Computed values

At the DFT-PBE level, Cu3PSb [Pmm2] shows a K_0 of 78 GPa.

At the PET-MAD-S 1.6 (machine-learned potential) level, Mg14SnSb [Amm2] (-2.4% biaxial strain in the (001) plane) (remark: doubtful: it relaxed to a cell whose proportions differ from the given one's by over 8%) shows a strain-induced change in total energy of 5.899 meV atom⁻¹ and a mean in-plane normal stress in the tension-positive convention of -1.783 GPa.

At the RPBE level, Ga1 N6 Sc5 [No. 10] shows an orientationally averaged effective hole mass (harmonic average) of 0.384 mₑ.

At the MACE-MPA-0 (machine-learned potential) level, Ba1 Ca1 O2 [No. 166] shows a lowest optical-branch frequency at the BZ center (negative for an imaginary mode) of -186.9 1/cm.

According to GFN1-xTB (tight binding), Hf1 O8 Ti3 [No. 12] (uniaxial strain ε = -0.8% along [001]) has an orientationally averaged effective hole mass (harmonic average) of 0.801 mₑ, a strain-induced change in total energy of 0.248 meV atom⁻¹ and a σ (uniaxial, tension positive) of -1.001 GPa.

At the DFT-PBE level, Hf1 O8 Sn2 Ti1 [No. 156] (uniaxially strained by +1.5% along [0001], zero transverse strain) (remark: doubtful) shows an orientationally averaged effective hole mass (harmonic average) of 3.760 mₑ.

According to DFT-PBE, lanthanum orthotantalate (LaTaO4) [No. 36] has a cell volume per atom of 14 Å^3/atom. In experiments on it, the volume is 13.63 Å³/atom (diffraction).

At the SevenNet-0 (machine-learned potential) level, Ag1 Al1 [No. 166] (uniaxial strain ε = +0.8% along [0001]) shows a strain-induced change in total energy of 0.338 meV atom⁻¹ and a σ (uniaxial, tension positive) of 0.785 GPa.

At the rSCAN level, Pt3 Si4 Ti1 [No. 6] shows an average DOS within approximately ±0.2 eV of the Fermi level of 0.506 states/eV per atom.

At the DFT-r2SCAN level, bcc titanium shows a cell volume per atom of 17 Å^3/atom. In experiments on Ti (Im-3m), the volume is 17.68 Å³/atom (298 K, diffraction).

According to DFT-PBEsol, Al1 Ga1 N2 [No. 156] has a calculated energy band gap of 2.5 eV.

According to DFT-r2SCAN, Cr3 O8 W1 [No. 6] has an average DOS within approximately ±0.4 eV of the Fermi level of 0.278 states/eV per atom, a spin polarization P close to the Fermi level of 75.12 % and a largest single-site spin moment (m_max) of 2.236 Bohr magnetons.

According to DFT-PBE, Al2PAs [R3m] (+1.5% biaxial strain in the (11-20) plane) has a strain-induced change in total energy of 4.857 meV atom⁻¹ and a mean in-plane normal stress in the tension-positive convention of 2.302 GPa.

According to GW (G0W0 from PBE), Ge4 S2 Se1 Te1 [No. 6] ((001)-plane biaxial strain: +2%) has a calculated direct band gap of 1.163 eV.

According to DFT-PBEsol, Al1 Ga1 O3 [No. 62] has a m_e* of 0.28 mₑ.

According to GFN1-xTB (tight binding), indium mononitride (InN) ((10-10)-plane biaxial strain: -2.25%) has a strain-induced change in total energy of 7.103 meV atom⁻¹ and a mean in-plane normal stress in the tension-positive convention of -2.943 GPa.

At the DFT-PBE level, Hf2 O8 Ta1 Zr1 [No. 25] ((001)-plane biaxial strain: -1%) shows a strain-induced change in total energy of 4.265 meV atom⁻¹ and a mean in-plane normal stress in the tension-positive convention of -5.803 GPa.

At the MACE-MPA-0+D3(BJ) (machine-learned potential) level, antiperovskite Ca3SnO [No. 221] ((001)-plane biaxial strain: -1.5%) (remark: without LO-TO splitting) shows a highest optical phonon frequency at Γ of 313 1/cm.

At the DFT-PBE level, elemental ruthenium (Ru) [No. 225] shows a cell volume per atom of 14 Å^3/atom. As measured, Ru (P63/mmc) has a volume of 13.55 Å³/atom (diffraction).

According to DFT-r2SCAN, Ge2 Se1 Sn1 Te2 [No. 164] has a formation enthalpy of -0.1 eV atom⁻¹.

At the DFT-PBEsol level, Fe1 Pt1 [No. 166] shows a formation enthalpy of -0.1 eV atom⁻¹. As measured, Fe1 Pt1 (P4/mmm) has a formation enthalpy of -46 kJ/mol (high-temperature direct synthesis calorimetry).

According to r2SCAN+rVV10, PdCoSi2 [P21/m] (remark: doubtful: it includes the strain energy of another functional's geometry) has a formation enthalpy of -0.5 eV atom⁻¹.

At the MACE-MPA-0 (machine-learned potential) level, Ag1 O2 [No. 227] shows a cell volume per atom of 16 Å^3/atom.

According to GW (G0W0 from PBE), rhombohedral cesium trichlorogermanate [No. 160] has a calculated direct band gap of 3.762 eV.

At the DFT-PBE level, HfCu2Al [P4mm] (on the lattice of TiCu2Al) (remark: without LO-TO splitting) shows a highest optical phonon frequency at Γ of 321 1/cm.

At the DFT-PBE level, Al4 As3 O16 P1 [No. 82] (uniaxial strain ε = +1.5% along [001]) shows a strain-induced change in total energy of 0.382 meV atom⁻¹ and a σ (uniaxial, tension positive) of 0.637 GPa.

At the rev-vdW-DF2 level, Mg1 O4 Sn3 [No. 99] shows a lattice parameter a of 3.870 Å, a unit-cell edge length c of 9.575 Å, a ρ_calc of 5.147 g/cm³ and an average distance from each atom to its closest neighbor of 2.147 Å.

At the DFT (LDA) level, Bi2 Na3 P1 S6 [No. 164] shows a calculated direct band gap of 0.573 eV.

At the HSE06@PBE level, an atomically thin sheet of In6 S1 Se4 Te1 (uniaxial strain ε_yy = +1.6%, y in-plane and ⊥ shortest lattice vector) (remark: doubtful) shows an electron affinity of 4.2 eV.

At the DFT-PBE level, K2 O6 Sb1 V1 [No. 225] (at a pressure of 9 GPa) (remark: doubtful) shows a one-third of the trace of the high-frequency dielectric tensor of 6.801 and a long-wavelength index of refraction (isotropic average) of 2.608.

At the DFT-PBE level, Al1 Ni1 Zr1 [No. 189] ((11-20)-plane biaxial strain: +2%) (remark: doubtful) shows a strain-induced change in total energy of 7.939 meV atom⁻¹.

At the DFT-r2SCAN level, Ti3VAl2C2 [P3m1] (+2% biaxial strain in the (0001) plane) (remark: doubtful: the average over energy may be far from the value at the Fermi level itself, and can even change the other way) shows an average DOS within approximately ±0.2 eV of the Fermi level of 0.435 states/eV per atom.